formula; space group; lab value; functional; remark; formation energy [eV/atom]
Co3Lu; R-3m, #166; -; PET-OMATPES (a learned potential that was trained on r2SCAN), at its own relaxed structure and not DFT's; -; -0.2
praseodymium hexaboride; Pm-3m, #221; -; r²SCAN; -; -0.5
TbB2; P6/mmm; -; BEEF-vdW, with its ensemble's spread; -; -0.5
YCu; Pm-3m; formation enthalpy -39 kJ/mol; vdW-DF2; -; -0.4
alpha-magnesium hydride; -; formation enthalpy -75.3 kJ/mol (rutile); revPBE+D3; -; -0.2
Pb2VO8Se2Cl; P2_1, #4; -; revPBE; it relaxed far from the starting structure; -1.2
cerium tetraboride; P4/mbm, #127; -; MACE-MPA-0 (a learned potential that was trained on PBE), at its own relaxed structure and not DFT's; -; -0.6
CePt2; Fd-3m; -; rev-vdW-DF2; -; -1.0
EuK2GeSe5; P2_1/c, #14; -; vdW-DF2; it relaxed far from the starting structure; -1.1
pyrite-type rhodium diselenide; -; -; rev-vdW-DF2; -; -0.4
sylvanite (AuAgTe4); -; -; HSE06; -; -0.1
Hg3AsS4Cl; P63mc; -; r2SCAN+D3; -; -0.3
C14 Cr2Ti; -; -; revTPSS; -; -0.1
Sn3ZnCs2Se8; P2_12_12_1, #19; -; HSE06+D3; -; -0.8
CsSbS2; P2_1/c, #14; -; RPBE; -; -0.7
BiTeI; P3m1; formation enthalpy -82.58 kJ/mol (298 K, EMF data of Aliev and Babanly 2008); optB88-vdW; -; -0.4